r2SCAN meta-GGA gives FeRu [No. 221] (remark: not the ground state; doubtful) a mean atomic volume of 13.2 Å³ per atom.

GGA-PBEsol predicts that Ga5AlN6 [P3m1] (+1% uniaxial strain along [11-20]) has a mean atomic volume of 11.3 Å³ per atom.

MACE-MPA-0 (machine-learned potential) gives ordered CsGeCl1.5Br1.5 [No. 8] a mean atomic volume of 37.0 Å³ per atom.

SevenNet-l3i5 (machine-learned potential) predicts that Fe3Co [No. 65] has a mean atomic volume of 11.2 Å³ per atom.

revTPSS gives cubic perovskite PbSnO3 (under 5 GPa) a mean atomic volume of 13.2 Å³ per atom. When PbSnO3 (Fd-3m) at ambient pressure is measured, the volume is 15.39 Å³/atom (diffraction).

MACE-MPA-0+D3(BJ) (machine-learned potential) predicts that CuAgAl2Se4 [No. 82] has a mean atomic volume of 22.8 Å³ per atom.

DFT-LDA predicts that InBi [No. 59] has a mean atomic volume of 28.2 Å³ per atom. When InBi (P4/nmm) is measured, the volume is 29.88 Å³/atom (diffraction).

GGA-PBE gives Al2NiCu [No. 225] a mean atomic volume of 12.6 Å³ per atom.